Calculated properties

| crystal | symmetry | functional | ΔH_f [eV/atom] | measured |
|---|---|---|---|---|
| ZnBe3ReN5 | Cc | r2SCAN+rVV10 | -0.64 | - |
| Na4Al3Si3O12(O2) | P1 | r²SCAN | -2.68 | - |
| Ca5 Ge6 Rh6 | Im-3m | r²SCAN | -0.74 | - |
| Rb3WO3F3 | R3 | r2SCAN+rVV10 | -2.77 | - |
| Bi1 F6 Rb1 | P43 | r²SCAN | -2.39 | - |
| Hf3 O7 Yb1 | Cmcm | r2SCANh | -3.69 | - |
| BaAl2O4 | Ima2 | r²SCAN | -3.32 | BaAl2O4 (P63): formation enthalpy = -2326 kJ/mol, or -3.444 eV/atom |
| Al1 Mn1 Ni6 | P4/mmm | GGA-PBEsol | -0.26 | - |
| bcc Se | Im-3m | GGA-PBE | 0.59 | Se (P21/c): formation enthalpy = 2.151 kJ/mol (0 K, evaluated calorimetry) |
| Ba1 I6 Th1 | R3 | r²SCAN | -1.64 | - |
| Br3 Cd1 Cs2 I1 | Cc | r2SCAN+rVV10 | -1.55 | - |
| As2 S1 Se1 | Pc | r2SCAN+rVV10 | -0.11 | - |
| As4 Cd2 Ge1 Sn1 | I-4 | r2SCAN+rVV10 | -0.15 | - |
| Cl1 Co1 O3 Sr2 | P4/nmm | r²SCAN | -2.42 | - |
| Mg2 P2 Zn1 | P2/m | LAK | -0.60 | - |